Mg3Zn3W2N8 [Pm] by SevenNet-l3i5 (machine-learned potential) -> softest optical mode frequency at q = 0 (negative if unstable) 95.07 1/cm
InGaAlP3 [Cm] by GFN1-xTB (tight binding) -> arithmetic mean of the Voigt and Reuss shear moduli 34.00 GPa, modulus of elasticity (Hill average) 88.06 GPa, Poisson's ratio (Hill) 0.295, hardness (Vickers, empirical estimate) 5.133 GPa, longitudinal wave velocity of the polycrystalline aggregate 5.660 km s⁻¹, aggregate shear-wave velocity V_S 3.051 km s⁻¹
bismuth(III) phosphate [I4_1/amd] by r²SCAN (remark: without LO-TO splitting) -> ω_max(Γ) 1019 1/cm [experiment: BiPO4 (P21/c): highest zone-centre phonon = 1076 cm⁻¹ (FTIR of powder)]
Na2CuBr3 [P-3m1], lattice parameters set to Ag2CuBr3 values by r2SCAN+D3(BJ) -> calculated direct band gap 2.291 eV
ordered Nb0.5Ta0.5Al3 [C2/m], ε_biax = +1% in the (001) plane by PBE -> a-axis length 9.522 Å, unit-cell parameter b 3.895 Å, unit-cell parameter c 7.688 Å, mass density 5.574 g cm⁻³, average nearest-neighbor distance 2.734 Å, shortest Al–X distance (X in the first shell) 2.732 Å
ordered In0.5Al0.5P [P-4m2], ε_biax = -0.5% in the (001) plane by PBEsol -> softest optical mode frequency at q = 0 (negative if unstable) 96.00 1/cm, average ε_∞ 9.521
SnGeSeTe [Pmn2_1], +3% equibiaxial strain in (010), other strain components zero by vdW-DF-C09 -> calculated direct band gap 0.645 eV
rock-salt zirconium(II) oxide by PBEsol (remark: doubtful) -> near-Fermi-level density of states (DOS, window half-width ≈ 0.2 eV) 0.438 states/eV per atom
CsAsI4 [Cmmm] by r²SCAN -> heat of formation -0.8 eV per atom
GeSi2N4 [P2_1/m], +1.6% equibiaxial strain in (001), other strain components zero by PBE+D3 -> calculated direct band gap 3.418 eV
InBN2 [R3m] by PBEsol -> effective mass of electrons 0.17 m0
Ti3PtSi4 [Pm] by PBE -> volume 15 Å^3/atom
CsBiO3 [Pm-3m] by PBEsol -> a-axis length 4.342 Å, mass density 7.908 g cm⁻³, average nearest-neighbor distance 2.351 Å
hexagonal GST-225 by rVV10 -> volume 32 Å^3/atom
CaB2SnO6 [R-3] by PBE -> static relative permittivity 9
copper aluminum telluride, sheet, uniaxial strain ε_yy = +3%, y in-plane and ⊥ shortest lattice vector by PW91 (remark: doubtful) -> in-plane uniaxial stress (+ tensile, − compressive) 1.521 N/m
NaBi2 [Fd-3m] by PET-OMAD-S (machine-learned potential) -> arithmetic mean of the Voigt and Reuss shear moduli 8.12 GPa, modulus of elasticity (Hill average) 22.58 GPa, C11 39.50 GPa, C12 31.28 GPa, C44 12.79 GPa, Poisson's ratio (Hill) 0.389
TiWNS [P-6m2] by PBEsol -> a-axis length 3.180 Å, unit-cell parameter c 11.16 Å, mass density 9.435 g cm⁻³, average nearest-neighbor distance 2.210 Å
Ba2PbOsO6 [Fm-3m], P = 3 GPa by HSE03 -> calculated band gap 0.0 eV
ilmenite-type cadmium metastannate, ε_biax = +4.5% in the (11-20) plane by PBE+D3 -> calculated direct band gap 0.903 eV [experiment: unstrained CdSnO3 (ilmenite, R-3): band gap = 3.07 eV]
alpha-lithium metaaluminate [R-3m] by SevenNet-0 (machine-learned potential) (remark: without LO-TO splitting) -> ω_max(Γ) 665 1/cm
w-boron nitride by PBEsol -> softest optical mode frequency at q = 0 (negative if unstable) 468.1 1/cm, average ε_∞ 4.644, directionally averaged long-wavelength refractive index 2.155, birefringence (n_e − n_o) 0.037 [experiment: BN (F-43m): electronic permittivity = 4.5; BN (hexagonal layered (hBN), P63/mmc): size of the birefringence = 0.9 (single crystal, at 250 nm, optically negative, imaging spectroscopic ellipsometry); BN (phase not stated): refractive index = 2.1]
TaSnS4 [P2/m] by r2SCAN+D3(BJ) -> electronic density of states at the Fermi level N(E_F) 0.469 states/eV per atom
In2AlP3 [P-3m1] by PBEsol -> volume 19 Å^3/atom
Mn3Ni3Ge2 [R-3m] by PBE -> mass density 8.520 g cm⁻³, average nearest-neighbor distance 2.458 Å, a-axis length 4.057 Å, unit-cell parameter c 19.94 Å, mean distance d_avg of the 8 nearest atoms from the Ni site 2.487 Å
RbPbI2Br [P4/mmm] by LDA -> direction-averaged hole mass m_h (harmonic mean) 0.112 m0
Zr3Mo4CrN8 [P3m1], -1.6% strain applied along the [0001] axis by PBEsol (remark: doubtful) -> average Poisson strain 0.507 %
2H-CuInO2 [P63/mmc], +2% uniaxial strain along [0001] by PBEsol (remark: doubtful: the gap is so narrow that the bands may be inverted) -> direction-averaged hole mass m_h (harmonic mean) 2.857 m0
Fe2WMoO8 [P2], ε_biax = -1.6% in the (010) plane by PBE -> calculated band gap 0.0 eV
InGaAl2N4 [Ama2] by PBE0@PBE -> calculated band gap 3.6 eV
ordered Hf0.5Zr0.5O2 [I-42m] by MACE-MPA-0 (machine-learned potential) -> volume 12 Å^3/atom
HfZr2CN2 [C2], ordered C2 structure with 56% unlike-atom pairs by PBE -> heat of formation -1.5 eV per atom